Computed values

Crystal  Space group  System  measured  Functional  Remark  Result
trigonal ZrPt2Se3Te3  P3m1  -  -  r²SCAN+rVV10  -  enthalpy of formation -0.62 eV per atom
trigonal Fe3Co3Pt4  P3m1  -  -  DFT (PBEsol)  -  enthalpy of formation 0.04 eV per atom
orthorhombic MnFe  Cmmm  (010) in-plane biaxial strain of +2.4%, no out-of-plane cell relaxation  -  DFT (r2SCAN)  doubtful: it relaxed to a cell whose proportions differ from the given one's by over 8%  D(E) averaged from about 0.2 eV below to about 0.2 eV above EF 0.680 states/eV per atom; degree of spin polarisation around EF -53.35 %; maximum site-projected spin moment 3.684 Bohr magnetons; E_strained − E_unstrained 6.951 meV atom⁻¹; half-trace of the in-plane stress tensor (compression negative) -1.776 GPa
B2 CoFe  -  uniaxial strain ∥ [001]: +0.8%  unstrained CoFe (CsCl type (B2), Pm-3m): saturation moment per atom 2.35 μB (atomically ordered)  HSE12s  -  magnetization M 2.50 μB per atom
hexagonal Cd2CoSn  P6_3/mmc  -  -  SevenNet-l3i5 (machine-learned potential)  -  VRH shear modulus G 15.38 GPa; isotropic Young's modulus in the Voigt–Reuss–Hill (VRH) scheme 43.25 GPa; c11 118.0 GPa; c12 96.58 GPa; c13 49.05 GPa; c33 91.29 GPa
monoclinic Mn3Fe4Co  P2/m  under 20 GPa pressure  -  BEEF-vdW  -  D(E) averaged from about 0.2 eV below to about 0.2 eV above EF 1.407 states/eV per atom; degree of spin polarisation around EF 26.76 %; maximum site-projected spin moment 2.064 Bohr magnetons
CaCrCl6  R-3  -  -  hybrid DFT (HSE06)  without LO-TO splitting  highest optical phonon frequency at Γ 326 1/cm
orthorhombic TaMoMn  Imma  -  -  MVS  -  D(E) averaged from about 0.2 eV below to about 0.2 eV above EF 0.705 states/eV per atom; degree of spin polarisation around EF 45.64 %; maximum site-projected spin moment 2.614 Bohr magnetons
Co2Ni3Si10  Immm  -1.2% biaxial strain in the (001) plane  -  revTPSS  -  D(E) averaged from about 0.4 eV below to about 0.4 eV above EF 0.163 states/eV per atom
orthorhombic AuCu3  Pmm2  -  -  DFT (r2SCAN)  doubtful  mean Fermi speed 9.307 10⁵ m/s
C30H15IN9  P1  at 1 GPa  C30H15IN9 (P1) at ambient pressure: volume 12.48 Å³/atom (293 K, diffraction)  rVV10  -  average volume per atom 11.1 A^3/atom
hexagonal xenon  P6_3/mmc  under 6 GPa pressure  Xe (solid) at ambient pressure: band gap 9.28 eV (ionization to conduction band bottom)  rVV10  -  calculated band gap Eg 6.17 eV